Simulation summary

| formula | space group | case | functional | remark | result | expt. |
|---|---|---|---|---|---|---|
| rhombohedral BiAlO3 | R3c | +1.8% shear strain between [0001] and [1-100] | PET-OMAD-S (machine-learned potential) | - | elastic strain energy 0.764 meV atom⁻¹; tangential stress 1.188 GPa | - |
| NaCl-type LuS | - | - | GGA-PBE | - | mean density of states in a window of roughly ±0.2 eV centred on EF 0.410 states/eV per atom; average electron speed at the Fermi level 9.541 10⁵ m/s | - |
| BiSbSeTe2 | No. 11 | +2.4% equibiaxial strain in (010), other strain components zero | PBE+D3(BJ) | - | calculated Eg (direct) 0.340 eV | - |
| Cd3PbSe4 | No. 8 | - | PET-OMat-S+D3(BJ) (machine-learned potential) | - | lowest ω_opt(Γ) (< 0 if imaginary) 26.06 1/cm | - |
| Pb2CGe | Cm | - | r2SCAN+D3(BJ) | doubtful: it includes the strain energy of another functional's geometry | E_f 0.93 eV/atom | - |
| α-Li3N | - | +1% (0001) biaxial strain | GGA-PBEsol | doubtful | static k value 11.4 | unstrained Li3N (P6/mmm): static permittivity 6 (along c, infrared reflectivity) |
| C2SiTi | No. 156 | lattice parameters set to HfSiC2 values | GGA-PBEsol | - | lowest ω_opt(Γ) (< 0 if imaginary) 108.5 1/cm; direction-averaged optical dielectric constant 13.01; isotropically averaged refractive index n(λ → ∞) 3.607 | - |
| Li8O6Sn | No. 185 | - | GGA-PBEsol | without LO-TO splitting | maximum zone-center phonon frequency (no LO-TO splitting) 699 1/cm | - |
| fcc Zn | - | - | revPBE | - | atomic volume 15.5 Å³/atom | Zn (P63/mmc): volume 15.21 Å³/atom (diffraction) |
| CdS5Zn4 | No. 119 | lattice parameters set to CdZn4Se5 values | LDA | - | CBM effective mass 0.12 m₀ | - |
| H6K2PbSn | No. 123 | - | GGA-PBEsol | - | mean density of states in a window of roughly ±0.2 eV centred on EF 0.100 states/eV per atom | - |
| AlB2N3 | No. 8 | -1.2% (001) biaxial strain | rev-vdW-DF2 | - | atomic volume 8.9 Å³/atom | - |
| B20 MnSi | - | -1% (001) biaxial strain | LDA | - | mean density of states in a window of roughly ±0.2 eV centred on EF 0.895 states/eV per atom; spin polarization near EF -16.84 %; largest on-site spin moment 0.748 Bohr magnetons | unstrained MnSi (cubic B20, P213): ordered moment 0.4 μB (for Mn, 0 K) |
| AlO3Y | No. 155 | - | MACE-MPA-0 (machine-learned potential) | - | lowest ω_opt(Γ) (< 0 if imaginary) 129.2 1/cm | - |
| Ga2PSb | P-4m2 | +2% biaxial strain in the (001) plane | GGA-PBEsol | without LO-TO splitting | maximum zone-center phonon frequency (no LO-TO splitting) 310 1/cm | - |
| RuSiTi | No. 62 | - | MACE-MPA-0 (machine-learned potential) | doubtful: it relaxed to a cell whose proportions differ from the given one's by over 8% | atomic volume 14.6 Å³/atom | RuSiTi (Ima2): volume 14.16 Å³/atom (diffraction) |
| Mg2SSe | No. 8 | - | GGA-PBEsol | - | atomic volume 24.3 Å³/atom | - |
| BaHfInSi2 | No. 65 | - | PET-MAD-S 1.6 (machine-learned potential) | - | atomic volume 24.1 Å³/atom | - |
| 3R-CuInO2 | - | -1% (0001) biaxial strain | GGA-PBEsol | - | lowest ω_opt(Γ) (< 0 if imaginary) 125.1 1/cm | - |
| AsGaIn2Sb2 | No. 156 | uniaxial strain ε = +2% along [1-100] | GGA-PBE | - | cell parameter a 4.551 angstrom; c 10.97 angstrom; density 5.285 g/cm3; average nearest-neighbor distance ⟨dNN⟩ 2.698 angstrom; shortest Sb–neighbor distance in the first coordination shell 2.687 angstrom; d_max from Sb to its first coordination shell 2.881 angstrom | - |
| Y2NBr3 | Ibam | at 3 GPa | PBE0@PBE | - | calculated VBM–CBM gap 4.95 eV | - |
| HgZnSiSe2S2 | P-4 | +3% biaxial strain in the (110) plane | GGA-PBEsol | - | harmonic mean of the directional hole effective masses 0.606 m₀; elastic strain energy 9.789 meV atom⁻¹; average in-plane stress (σxx + σyy)/2 (tensile > 0) 2.362 GPa | - |
| O4TaY | No. 4 | - | GGA-PBEsol | - | lowest ω_opt(Γ) (< 0 if imaginary) 121.1 1/cm | - |
| O6PbSnSr2 | No. 25 | - | PW91 | - | E_f -1.91 eV/atom | - |